VASP (PBEsol) predicts that gallium-doped germanium grown at 900 °C with a dopant concentration of 10^20.55 cm⁻³ has a log10 of the holes per cm³ of 20.55 and an acceptor level of 0.00790 eV.
r2SCAN+rVV10 gives Sr4PNI2 in #10 a calculated least direct gap of 1.65 eV.
PBEsol gives Ba4Al2Hf2O11 in #194 (compare: mixture) a volume in PBEsol of 14.28 Å³ per atom and a formation energy in PBEsol of -3.205 eV per atom.
Our DFT code (r2SCAN) gives MoSe2:Nb ([Nb] = 10^20.6 cm⁻³, growth temperature 800 °C, anion share 0.3) a log10 of the holes per cm³ of 20.60, an acceptor level of 0.0840 eV and a supersaturation of -0.0881 eV.
In the lab, LaRhAs (I41md) shows a volume of 21.84 Å³/atom (diffraction). r2SCAN gives LaRhAs in #194 a volume of 22.0 Å³/atom.
PBE gives orthorhombic MnFeP in #62 a formation energy of -0.56 eV/atom.
r2SCAN gives Tl2Cu9Se6 in #89 a volume of 18.8 Å³/atom.
PBE predicts that the H3C-Si-CH2-Si(NH)-OCH3 dimer structure at ε = −1% has a strain and crowding energy of 1.89 eV per dimer and an ionisation energy of 3.34 eV.